With optB86b-vdW, we obtain for hexagonal chromium disilicide a volume of 11.8 Å³ per atom. When CrSi2 (P6222) is measured, the volume is 12.02 Å³/atom (diffraction).